Simulation summary

compound	space group	experimental value	functional	magnetization M [Bohr magnetons per atom]
CaTiCl₅ (calcium titanium chloride)	C2/c	-	DFT-PBE	0.14
NiFe	R-3m	Fe0.5Ni0.5 (alloy, Fm-3m): saturation moment per atom 1.65 μB (magnetisation)	RPBE	1.61